CaLaAgGa (F-43m) by DFT-HSE06 → theoretical energy band gap 0.00 eV
Al2GaN3 (R3) by DD-RSH-CAM → theoretical energy band gap 5.50 eV; vs observed: Al2GaN3 (alloy, P63mc): band gap 4.87 eV (film, optical transmittance and reflectance)
Cs2RbAsF6 (Fm-3m) by SOGGA → enthalpy of formation -2.51 eV/atom
GeAsSe (Pnna) by DFT-PBEsol (remark: doubtful: it includes the strain energy of another functional's geometry) → enthalpy of formation -0.14 eV/atom
TaAu5 (P4/mmm) by DFT-HSE06 → enthalpy of formation -0.03 eV/atom
RbSrCO3F (P-6m2), +2% biaxial strain in the (10-10) plane by DFT-PBEsol → energy relative to the unstrained structure 3.674 meV atom⁻¹, mean in-plane stress σ∥ (positive = tensile) 1.713 GPa
MnFe2In3 (Cmmm) by DFT (LDA) → density of states within about 0.4 eV of the Fermi energy 0.859 states/eV per atom, maximum local spin moment 3.102 Bohr magnetons
YBO3 (Pnma) by DFT-r2SCAN → volume per atom 11.4 Å3/atom; vs observed: YBO3 (Cmcm): volume 10.89 Å³/atom (diffraction)
Mg4AuTl (I422) by DFT-PBEsol (remark: without LO-TO splitting) → ω_max(Γ) 250 1/cm
IBr (P21/c) by DFT (LDA) → enthalpy of formation -0.68 eV/atom; vs observed: IBr (Cmc21): formation enthalpy -10.5 kJ/mol (298 K)
BaSr4N2O2 (C2/m) by DFT-HSE06 → volume per atom 21.7 Å3/atom
AgHg2BSe4 (I-4) by MACE-MPA-0 (machine-learned potential) (remark: without LO-TO splitting) → ω_max(Γ) 480 1/cm
InGa3As4 (P-4m2) by PET-MAD-S 1.6 (machine-learned potential) → directionally averaged lattice thermal conductivity κL at 300 K 20.00 W/(m K), in-plane (⊥ c) lattice thermal conductivity at 300 K 22.13 W/(m K), lattice thermal conductivity parallel to c (300 K) 15.74 W/(m K), average lattice thermal conductivity of the isotopically pure crystal at 300 K 20.23 W/(m K)
Ga4PBiSb2 (Pmm2) by SevenNet-0 (machine-learned potential) → shear modulus (VRH average) 15.51 GPa, Young's modulus E in the Hill approximation 41.41 GPa, Poisson's ratio (Hill) 0.335, speed of sound (longitudinal, polycrystalline) 3.333 km/s, polycrystalline transverse sound velocity 1.662 km/s, Debye temperature ΘD from the average sound velocity 182.5 K
SrAl (Cmcm) by DFT (LDA) → enthalpy of formation -0.17 eV/atom
SnPt2S2Se4 (Cm) by rVV10 → enthalpy of formation -0.40 eV/atom
SbTe2 (C2/m), lattice fixed to that of AsTe2 by DFT-r2SCAN (remark: without LO-TO splitting) → ω_max(Γ) 167 1/cm
Mg2Y2LuIn (P-3m1) by DFT-r2SCAN → density ρ 5.428 g/cc, mean distance to the closest neighbouring atom 3.168 angstrom, lattice parameter along the a axis 5.299 angstrom, lattice constant c 6.494 angstrom, average distance from Y to its 8 nearest neighbors 3.255 angstrom, average distance from Lu to its 8 nearest neighbors 3.228 angstrom
VIr7 (Fm-3m) by DFT-HSE06 → theoretical energy band gap 0.00 eV
GeSiCSn (P3m1), at 15 GPa by MACE-MPA-0 (machine-learned potential) → volume per atom 16.8 Å3/atom
MgAgGaTe3 (Cm) by DFT-r2SCAN → enthalpy of formation -0.55 eV/atom
TaSnSe2 (P-6m2) by DFT-HSE06 → volume per atom 23.4 Å3/atom
Ag2PdS2 (Cmc21) by DFT-r2SCAN → enthalpy of formation -0.23 eV/atom
NaAlPb2O6 (R3) by TASK (remark: doubtful) → hole effective mass mh* harmonically averaged over directions 3.650 m_0
Ba2SrPd6Sn3 (C2/m) by PET-MAD-S 1.6 (machine-learned potential) → shear modulus (VRH average) 23.14 GPa, Young's modulus E in the Hill approximation 60.90 GPa, maximum zone-centre vibrational frequency of the computational cell 193.0 1/cm, mixing enthalpy with respect to R-3m BaPd2Sn and R-3m SrPd2Sn 5.334 meV atom⁻¹, Poisson's ratio (Hill) 0.316, speed of sound (longitudinal, polycrystalline) 3.400 km/s
Ca4SeTe3 (Cmmm), +1.5% uniaxial strain along [010] by DFT-PBEsol → total (electronic + ionic) dielectric constant 13.2
K3Ta2BiO9 (P-3m1) by DFT-HSE06 → volume per atom 13.1 Å3/atom
Ti4GeC2Sb (P-6m2) by PET-OMAD-S (machine-learned potential) → wavenumber of the lowest-lying optical phonon at the Brillouin zone centre (negative if imaginary) 89.47 1/cm
Cd3Mg2Se5 (R3m), +1.2% shear strain between [1-100] and [11-20] by DFT-PBEsol → wavenumber of the lowest-lying optical phonon at the Brillouin zone centre (negative if imaginary) 25.11 1/cm
B5P3NSb (R3m) by r2SCAN+SOC (remark: doubtful: it includes the strain energy of another functional's geometry) → enthalpy of formation 0.01 eV/atom
Hf3NbAl2C2 (P3m1) by DFT-PBEsol → density of states within about 0.2 eV of the Fermi energy 0.333 states/eV per atom, shear modulus (VRH average) 112.9 GPa, Young's modulus E in the Hill approximation 272.2 GPa, second-order elastic constant C11 308.2 GPa, second-order elastic constant C12 75.21 GPa, second-order elastic constant C13 88.56 GPa
In2TaNbO8 (P2), biaxially strained by +1.5% in the (010) plane, cell otherwise fixed by N12-SX → theoretical energy band gap 4.95 eV